Computed values

1. monoclinic Co2MnNi2 in C2/m: DFT-r2SCAN (remark: doubtful) formation energy -0.04 eV/atom
2. hexagonal SiSn in P6_3mc, biaxial ε_∥ = +2%, (0001) plane: GFN1-xTB (tight binding) energy relative to the unstrained cell 7.229 meV/atom, mean in-plane stress, positive in tension 2.175 GPa
3. AgInGeTe4 in I-4: DFT-r2SCAN volume 34.6 Å³/atom
4. orthorhombic BeCdSeTe in Pmm2, +1.5% strain applied along the [001] axis: rMS-RPBEl volume 26.0 Å³/atom
5. trigonal Hf2Se3Te3Ti in P3m1, +4.5% strain applied along the [11-20] axis: v2-sregTM density of states within about 0.2 eV of the Fermi level 0.227 states/eV per atom
6. rhombohedral GaN5Sc4 in R-3m: DFT-HSE06 elastic constant C13 95.48 GPa, elastic constant C33 465.0 GPa, elastic constant C44 122.2 GPa, Poisson's ratio (Hill average) 0.239, longitudinal speed of sound in a polycrystal 9.147 km/s, transverse speed of sound in a polycrystal 5.354 km/s
7. Ta2WSiC4 in P3m1, -0.8% biaxial strain in the (0001) plane: MACE-MPA-0 (machine-learned potential) volume 12.7 Å³/atom
8. orthorhombic Mg2O7SrZr2 in Imm2, same cell size and shape as SrMg2Ti2O7: DFT-r2SCAN calculated smallest direct gap 4.418 eV
9. hexagonal Ni2SiTi in P6_3/mmc: PET-OMat-S (machine-learned potential) elastic constant C44 85.28 GPa, Poisson's ratio (Hill average) 0.282, longitudinal speed of sound in a polycrystal 6.987 km/s, transverse speed of sound in a polycrystal 3.851 km/s, elastic Debye temperature 549.5 K
10. Rb2CaMgSb2 in P-4m2: PET-OMAD-S (machine-learned potential) volume 36.1 Å³/atom
11. TiCu2Al in P63/mmc: DFT-r2SCAN volume 13.9 Å³/atom [measured: TiCu2Al (Fm-3m): volume = 13.66 Å³/atom (diffraction)]
12. orthorhombic Al2O5Sn in Cmcm: B3LYP calculated smallest direct gap 5.529 eV
13. orthorhombic Fe5Ga in Cmmm: PBEsol+SOC density of states within about 0.2 eV of the Fermi level 0.873 states/eV per atom, largest spin moment on one atom 2.291 μB, largest orbital moment on one atom, in size 0.069 μB
14. TiTa3V2N6 in R32: DFT-PBEsol lowest optical phonon at the zone centre (negative if imaginary) 167.2 cm⁻¹, resistivity from phonons at 300 K (in the basal plane) 40.64 μΩ cm, resistivity from phonons at 300 K (along c) 22.60 μΩ cm, electron-phonon coupling constant λ 0.301, electrons' mean free path at 300 K 6.133 nm
15. In5P2As2Sb in I-4m2: DFT-r2SCAN lattice constant a 4.328 Å, lattice constant c 30.54 Å, density 5.270 g/cm³, mean distance to the nearest neighbour 2.626 Å
16. trigonal Mg2O4Si in P-3m1, biaxial ε_∥ = +0.5%, (0001) plane: LAK calculated band gap 5.73 eV [measured: unstrained Mg2O4Si (forsterite, Pnma): band gap = 8.4 eV (single crystal)]